Computed values

Crystal; Symmetry; lab value; Theory; Remark; Volume [Å³/atom]
trigonal Sc2InY3Al6N12; P31m, No. 157; -; PET-OMAD-S+D3(BJ) (machine-learned potential); -; 13
monoclinic In3Se2S; Cm, No. 8; -; r2SCAN+D3(BJ); -; 28
trigonal SeS3; P3121, No. 152; -; PBE+D3(BJ); doubtful; 24
tetragonal TaNb3C2N2; I4/mmm, No. 139; -; PET-OMAD-S (machine-learned potential); -; 11
trigonal TiTa2; P-3m1, No. 164; -; EAM (force field); -; 18
TiTaSi4; Amm2; -; SevenNet-0 (machine-learned potential); -; 15
Y4TaSbNb2O16; C2; -; SevenNet-0 (machine-learned potential); -; 13
orthorhombic LaSe; Immm, No. 71; LaSe (Fm-3m): volume 27.65 Å³/atom (diffraction); PET-OMAD-S (machine-learned potential); -; 27